DFT results

At the GGA-PBEsol level, SiO2 in I41/amd (remark: doubtful: it includes the strain energy of another functional's geometry) shows a formation energy per atom of -2.73 eV per atom. Experiment gives SiO2 (cristobalite) a formation enthalpy of -909.5 kJ/mol, or -3.142 eV/atom (298 K). At the GGA-PBEsol level, a sheet of ZrS$_{2}$ shows a lowest optical phonon frequency at Γ (imaginary shown as negative) of 158.6 cm^-1. According to r2SCAN meta-GGA, orthorhombic SnMgSSe in #25 (at the lattice parameters of PbMgSSe) (remark: doubtful) has a harmonic average of the effective mass of holes over crystal directions of 0.503 mₑ. According to GGA-PBEsol, monoclinic Y$_{2}$SiGeO$_{7}$ in #8 (-2% axial strain in the [010] direction) has a volume per atom of 13.4 Å³ per atom. According to GGA-PBEsol, rhombohedral ordered Cr$_{2}$S$_{1.5}$Se$_{1.5}$ in #146 (-0.8% axial strain in the [0001] direction) has a net magnetization of 0.00 μ_B/atom. At the HSE06@PBE level, Sn3GeO8 in Immm (+1.5% biaxial strain in the (100) plane, other dimensions held) shows a calculated band-gap energy of 2.50 eV. At the PBE+D3(BJ) level, monoclinic SnGeSiN$_{4}$ in #6 (uniaxial strain ∥ [100]: +1%, transverse dimensions constant) shows an electron effective mass m* of 0.29 mₑ. At the GGA-PBEsol level, L21 Co$_{2}$MnGe shows a formation energy per atom of -0.26 eV per atom. When Co2MnGe (Fm-3m) is measured, the formation enthalpy is -127 kJ/mol (give or take 0.031, at 298 K, by direct synthesis calorimetry). At the GGA-PBE level, CdSiTe2 in P-6m2 (remark: doubtful) shows a DOS within ~0.2 eV of E$_{F}$ of 0.208 states/eV per atom. According to r2SCAN meta-GGA, spinel CuV$_{2}$S$_{4}$ (at p = 6 GPa) has a net magnetization of 0.43 μ_B/atom. According to GGA-PBE, tetragonal ScNbO$_{4}$ in #115 (at p = 12 GPa) has a harmonic average of the effective mass of holes over crystal directions of 1.115 mₑ. According to PBEsol+D3(BJ), CuPt-ordered InAs$_{0.5}$Sb$_{0.5}$ in #160 has a volume per atom of 30.1 Å³ per atom. According to GGA-PBEsol, omeiite (OsAs2) in Pnnm has a volume per atom of 16.8 Å³ per atom. In the lab, it shows a volume of 16.66 Å³/atom (298 K, diffraction). According to MACE-MPA-0 (machine-learned potential), monoclinic YAlO$_{3}$ in #8 (remark: without LO-TO splitting) has a highest optical phonon frequency at Γ of 724 cm^-1. According to LAK, hexagonal InGaO$_{3}$ has an electron effective mass m* of 0.24 mₑ. According to PET-MAD-S 1.6 (machine-learned potential), trigonal Sn$_{2}$SiGe$_{3}$ in #156 (+1% biaxial strain parallel to (0001)) has a volume per atom of 26.7 Å³ per atom. At the PET-OMAD-S (machine-learned potential) level, orthorhombic MgHfTa$_{2}$ in #25 (at p = 8 GPa) shows a volume per atom of 17.9 Å³ per atom. According to GGA-PBEsol, monoclinic PtNi$_{3}$Si$_{4}$ in #6 (under biaxial strain of -2.4% in the (001) plane, other dimensions fixed) (remark: doubtful: the average over energy may be far from the value at the Fermi level itself, and can even change the other way) has a DOS within ~0.4 eV of E$_{F}$ of 0.269 states/eV per atom. At the DFT-LDA level, alpha-Tl shows a bulk resistivity × MFP, c direction of 8.514 10⁻¹⁶ Ω m². At the PET-OMAD-S (machine-learned potential) level, 4H-SnS$_{2}$ (remark: doubtful: it includes the strain energy of another functional's geometry) shows a formation energy per atom of -0.44 eV per atom. In the lab, SnS2 (P-3m1) shows a formation enthalpy of -153.6 kJ/mol (298 K). At the PBE+D3(BJ) level, monoclinic TaWSe$_{4}$ in #12 shows a unit-cell parameter a of 25.93 Å, a unit-cell edge length b of 3.355 Å, a length of lattice vector c of 5.811 Å, a crystal density of 9.174 g/cm^3, an average distance from each atom to its closest neighbor of 2.552 Å and a cell angle beta (conventional cell) of 102.9 °. Measurements on W0.50Ta0.50Se2 (alloy, CdCl2 type, R-3m) find a density of 8.999 g/cm³ (powder, X-ray density). According to GGA-PBE, a sheet of HfSe$_{2}$ (remark: without LO-TO splitting) has a highest optical phonon frequency at Γ of 226 cm^-1. According to GGA-PBE, trigonal ordered Hg$_{0.5}$Cd$_{0.5}$Se in #156 (at p = 1 GPa) has a volumetric change of -2.143 %. According to GGA-PBEsol, A15 V$_{3}$Ga (at p = 8 GPa) has a D(E$_{F}$) of 2.022 states/eV per atom. According to PET-OMAD-S+D3(BJ) (machine-learned potential), hexagonal ordered In$_{0.5}$Ga$_{0.5}$Te in #187 (+0.8% biaxial strain parallel to (0001)) has an energy relative to the unstrained structure of 0.953 meV atom⁻¹ and an average in-plane stress (σ$_{xx}$ + σ$_{yy}$)/2 (tensile > 0) of 0.611 GPa. According to GGA-PBE, Co4MgGe in P-6m2 has a unit-cell parameter a of 4.140 Å, a length of lattice vector c of 4.908 Å, a crystal density of 7.583 g/cm^3, an average distance from each atom to its closest neighbor of 2.404 Å, a minimum first-shell coordination distance d$_{min}$ of Ge of 2.390 Å and a maximum distance from Ge to its first-shell neighbors of 2.682 Å. At the LAK level, trigonal In$_{2}$Al$_{4}$N$_{3}$Sb$_{3}$ in #156 (at p = 2 GPa) shows a DOS within ~0.4 eV of E$_{F}$ of 0.243 states/eV per atom. At the r2SCAN meta-GGA level, tetragonal YCd$_{4}$BiO$_{4}$ in #123 shows a bulk modulus B$_{0}$ of 83 GPa. According to GGA-PBEsol, rhombohedral CoNiO$_{2}$ in #166 (-2.4% biaxial strain parallel to (11-20)) has a DOS within ~0.2 eV of E$_{F}$ of 0.741 states/eV per atom, a mean magnitude of the group velocity on the Fermi surface of 1.136 10⁵ m/s, a spin polarisation of the electronic states near the Fermi level of -98.77 % and a largest atomic spin magnetic moment of 2.354 μ_B. According to PBE+D3(BJ), TiSn2SSe5 in P3m1 (+3% uniaxial strain along [11-20]) has an energy relative to the unstrained structure of 5.315 meV atom⁻¹ and a uniaxial stress (+ tensile, − compressive) of 2.605 GPa. At the PBEsol+U level, tetragonal SrMn$_{2}$BiO$_{6}$ in #107 (-3.6% axial strain in the [100] direction) shows a net magnetization of 0.70 μ_B/atom. At the PET-MAD-S 1.6 (machine-learned potential) level, α-GeTe in #160 (+1% axial strain in the [11-20] direction) (remark: without LO-TO splitting) shows a highest optical phonon frequency at Γ of 147 cm^-1. Experimentally, unstrained GeTe (rhombohedral ferroelectric, R3m) has a highest zone-centre phonon of 127 cm⁻¹ (Raman scattering).